{"compound": "cubic SrTiO3", "space_group": "Pm-3m", "method": "DFT (PBEsol)", "average electron effective mass [m_0]": 0.54, "observed": "electron mass = 1.5 mₑ (a cyclotron mass, at a low temperature, by quantum oscillations, on electron-doped single crystals)"}
{"compound": "indium aluminum arsenide (In2AlAs3)", "space_group": "I-4m2", "method": "hybrid DFT (HSE06)", "computed bandgap [eV]": 0.85}
{"compound": "C15 Laves phase BaPd2", "space_group": "Fd-3m", "method": "DFT-LDA", "remark": "doubtful", "near-Fermi-level density of states (DOS, window half-width ≈ 0.2 eV) [states/eV per atom]": 0.232}
{"compound": "Cu4SbAs", "space_group": "P4mm", "method": "DFT (PBEsol)", "heat of formation [eV atom⁻¹]": 0.01}
{"compound": "tantalum niobium oxide (TaNbO5)", "space_group": "Pm", "system": "+1.5% [001] uniaxial strain", "method": "DFT (PBE)", "remark": "doubtful", "hole eff. mass (directional harmonic avg.) [m_0]": 2.119}
{"compound": "GeSe8SiSn2", "system": "2D sheet, biaxial in-plane strain ε = +4.8%", "method": "hybrid DFT (HSE06)", "E_vac − E_CBM [eV]": 5.83}
{"compound": "scandium gallium aluminum nitride (ScGaAl2N4)", "space_group": "P4mm", "system": "-2% [100] uniaxial strain", "method": "DFT (PBE)", "computed bandgap [eV]": 0.67}
{"compound": "SnNCl", "space_group": "P3m1", "system": "-1% uniaxial strain along [1-100]", "method": "PBE+D3(BJ)", "average transverse strain [%]": 0.430}
{"compound": "CuAu-ordered Ga2AsSb", "space_group": "P-4m2", "system": "+3% biaxial strain in the (001) plane, other dimensions held", "method": "PET-OMat-S (machine-learned potential)", "remark": "without LO-TO splitting", "highest optical phonon frequency at Γ [cm-1]": 213}
{"compound": "Ga3Ni3P4Cl4", "space_group": "Imm2", "method": "DFT (PBEsol)", "computed bandgap [eV]": 0.00}
{"compound": "ScInGa2O6", "space_group": "Cm", "system": "+2% biaxial strain in the (001) plane", "method": "SevenNet-0+D3(BJ) (machine-learned potential)", "volume per atom [Å^3/atom]": 12.5}
{"compound": "Al2CPTl", "space_group": "P4mm", "method": "DFT-LDA", "heat of formation [eV atom⁻¹]": 0.12}
{"compound": "zircon-type BNbO4", "system": "shear strain of +4.5% between the [110] and [001] directions", "method": "DFT (PBE)", "hole eff. mass (directional harmonic avg.) [m_0]": 1.898, "elastic strain energy [meV/atom]": 8.310, "shear stress τ [GPa]": 6.503}
{"compound": "Ge2O5Sb2", "space_group": "P-3m1", "method": "rev-vdW-DF2", "near-Fermi-level density of states (DOS, window half-width ≈ 0.2 eV) [states/eV per atom]": 0.095}
{"compound": "zinc lead oxide (ZnPb3O4)", "space_group": "P4mm", "system": "+1% [100] uniaxial strain", "method": "HSE06@PBE", "computed lowest direct band-gap energy E_dir [eV]": 2.788}
{"compound": "ZrGeSi2O8", "space_group": "P2/m", "system": "+2% biaxial strain in the (100) plane", "method": "DFT-LDA", "average electron effective mass [m_0]": 0.61}
{"compound": "BaSc2TiO6", "space_group": "R32", "method": "PBE+U", "remark": "doubtful", "hole eff. mass (directional harmonic avg.) [m_0]": 1.706}
{"compound": "TaNbP2", "space_group": "Imm2", "system": "-3% biaxial strain in the (010) plane, other dimensions held", "method": "DFT (r2SCAN)", "wavenumber of the lowest-lying optical phonon at the Brillouin zone centre (negative if imaginary) [cm-1]": 174.8}
{"compound": "manganese(II) iodide", "space_group": "C2/m", "system": "+0.8% [010] uniaxial strain", "method": "SCAN", "computed bandgap [eV]": 2.24, "observed": "MnI2 (P-3m1): band gap = 4.4 eV (film, 1 layer, scanning tunnelling microscopy and spectroscopy)"}
{"compound": "YTaO4", "space_group": "P-4m2", "method": "PBE0", "computed bandgap [eV]": 4.70, "observed": "YTaO4 (P2/c): optical gap = 5.1 eV (at an unstated temperature, from absorption and luminescence, on a powder)"}
{"compound": "AsGa2InSb2", "space_group": "P3m1", "system": "shear strain of +2.25% between the [0001] and [1-100] directions", "method": "MACE-MPA-0 (machine-learned potential)", "elastic strain energy [meV/atom]": 0.934, "shear stress τ [GPa]": 0.445}
{"compound": "magnesium zinc oxide (Mg5Zn2O7)", "space_group": "I4/mmm", "system": "+1.2% [001] uniaxial strain", "method": "DFT (PBE)", "hole eff. mass (directional harmonic avg.) [m_0]": 0.856, "elastic strain energy [meV/atom]": 0.772, "uniaxial stress σ (positive in tension) [GPa]": 2.193}
{"compound": "Sn2GeSi", "space_group": "P-4m2", "system": "at 3 GPa", "method": "PBE+D3", "remark": "doubtful: the gap is so narrow that the bands may be crossed or inverted", "computed bandgap [eV]": 0.10}
{"compound": "AlAs2In2Sb", "space_group": "P3m1", "system": "(0001) biaxial strain, ε = -1.6%", "method": "PET-OMat-S+D3(BJ) (machine-learned potential)", "volume per atom [Å^3/atom]": 27.9}
{"compound": "PtGe", "space_group": "F-43m", "system": "at 4 GPa", "method": "DFT (PBEsol)", "volume per atom [Å^3/atom]": 20.7, "observed": "PtGe (Pnma) at ambient pressure: volume = 16.08 Å³/atom (diffraction)"}
{"compound": "rhombohedral Sb2Se3", "space_group": "R-3m", "method": "PBE+D3(BJ)", "volume per atom [Å^3/atom]": 26.2, "observed": "Sb2Se3 (Pnma): volume = 27.09 Å³/atom (diffraction)"}
{"compound": "alpha-O8P2Sr3", "method": "DFT-LDA", "εs": 18.5}
{"compound": "Ba2GaS6Sb", "space_group": "Fm-3m", "method": "PET-OMat-S (machine-learned potential)", "remark": "without LO-TO splitting", "highest optical phonon frequency at Γ [cm-1]": 328}
{"compound": "barium zirconium niobium oxide (Ba3ZrNb2O9)", "space_group": "P-3m1", "method": "DFT (PBEsol)", "remark": "doubtful: it includes the strain energy of another functional's geometry", "heat of formation [eV atom⁻¹]": -3.10}
{"compound": "β-Sn", "space_group": "I41/amd", "system": "-1% biaxial strain in the (001) plane", "method": "DFT (PBE)", "near-Fermi-level density of states (DOS, window half-width ≈ 0.2 eV) [states/eV per atom]": 0.456, "mean Fermi speed [10⁵ m/s]": 12.97}
{"compound": "cadmium manganese telluride (CdMnTe2)", "space_group": "R3m", "system": "-1.5% [11-20] uniaxial strain", "method": "DFT (PBE)", "remark": "not the ground state", "computed bandgap [eV]": 0.32, "observed": "unstrained CdMnTe2 (alloy, F-43m): band gap = 2.1 eV (293 K, optical absorption edge)"}
{"compound": "ordered Sc0.5Al0.5N", "space_group": "P4/mmm", "method": "DFT (PBEsol)", "unit-cell parameter a [Å]": 3.035, "cell parameter along the c axis [Å]": 4.311, "D_calc [g cm⁻³]": 4.180, "mean nearest-neighbour distance [Å]": 2.146, "shortest Al–neighbor distance in the first coordination shell [Å]": 2.146, "maximum first-shell bond length around aluminum [Å]": 2.155}